Simulation summary

When PbF2 (Fm-3m) is measured, the volume is 17.38 Å³/atom (diffraction). At the HISS level, PbF₂ (lead(II) fluoride) in P4/nmm shows a cell volume per atom of 16 Å3/atom.
According to DFT-PBEsol, Cu3NbSe4 in I-42m has a cell volume per atom of 21 Å3/atom.
At the PET-OMat-S (machine-learned potential) level, Ba₅V₅O₁₄ in P3̄m1 shows a cell volume per atom of 15 Å3/atom.
According to PET-OMAD-S (machine-learned potential), BaAlGe in P6̄m2 has a cell volume per atom of 28 Å3/atom.
At the DFT-PBEsol level, TaPd in R3̄m shows a cell volume per atom of 16 Å3/atom.
At the DFT-r2SCAN level, Hf2InN in P63/mmc shows a cell volume per atom of 17 Å3/atom.
As measured, TlC4O2F2 (P-1) has a volume of 13.59 Å³/atom (293 K, diffraction). At the DFT-HSE06 level, TlC₄O₂F₂ in P1̄ (remark: doubtful: it relaxed to a cell whose proportions differ from the given one's by over 8%) shows a cell volume per atom of 15 Å3/atom.
According to SOGGA, Cu₆Sn in R3̄m (+1.5% biaxial strain in the (10-10) plane) has a cell volume per atom of 13 Å3/atom.
According to DFT-r2SCAN, Y₂Pt₃PdSn₂ in P3m1 has a cell volume per atom of 20 Å3/atom.
In experiments on unstrained MnCo2Si (Fm-3m), the volume is 11.09 Å³/atom (diffraction). At the DFT-PBEsol level, Heusler MnCo2Si in Fm-3m (+2.4% biaxial strain in the (001) plane) shows a cell volume per atom of 11 Å3/atom.
At the SOGGA level, Ag₂CdGeSe₃Te in Cm (-1% uniaxial strain along [100]) shows a cell volume per atom of 27 Å3/atom.
At the rev-vdW-DF2 level, ε-oxygen (at 6 GPa) shows a cell volume per atom of 10 Å3/atom.